At the EAM (force field) level, orthorhombic Fe7Co (Cmmm) shows a volume of 11.7 Å³/atom.

At the DFT-PBE level, hexagonal ReNBr (P-6m2) (remark: doubtful: it includes the strain energy of another functional's geometry) shows an energy of formation of 0.60 eV/atom.

At the DFT-PBE level, monoclinic Si6C5Ge (Cm) (P = 4 GPa) shows a longest distance from Ge to its first shell of neighbours of 2.244 Å and a change in volume of -2.260 %.

At the PBE0 level, 2H-lead iodide (biaxially strained by -0.75% in the (0001) plane) shows a calculated band gap of 3.51 eV. In experiments on unstrained PbI2 (P-3m1), the band gap is 2.55 eV (a direct gap, at about 4 K, from the exciton series).

According to MACE-MPA-0+D3(BJ) (machine-learned potential), chalcopyrite copper indium diselenide (I-42d) (uniaxial ε_[001] = -3%, ε⊥ = 0) has an energy relative to the unstrained cell of 5.319 meV/atom and a uniaxial stress, positive in tension of -2.367 GPa.

According to DFT-PBEsol, monoclinic ordered Ge0.75Sn0.25 (C2/m) (under +4.5% shear between [001] and [010]) has a density of states within about 0.2 eV of the Fermi level of 0.111 states/eV per atom, an energy relative to the unstrained cell of 5.455 meV/atom and a shear stress of 1.482 GPa.

At the DFT-PBEsol level, L12 TiAl3 (Pm-3m) shows a density of states within about 0.2 eV of the Fermi level of 0.582 states/eV per atom, a shear modulus (Hill average) of 74.72 GPa, a Young's modulus (Hill average) of 183.4 GPa, an elastic constant C11 of 196.7 GPa, an elastic constant C12 of 69.83 GPa and an elastic constant C44 of 83.36 GPa. Experimentally, TiAl3 (tI8, I4/mmm) has a shear modulus of 93 GPa (polycrystal, average of single-crystal constants). Experimentally, TiAl3 (I4/mmm) has a Young's modulus of 215 GPa.

At the rev-vdW-DF2 level, tetragonal Ba2Ti2Fe2As4O (I4/mmm) (biaxially strained by +1.2% in the (001) plane) (remark: doubtful) shows a calculated band gap of 0.00 eV. Experiment gives unstrained Ba2Ti2Fe2As4O (I4/mmm) a band gap of 0 eV (a metal, no gap).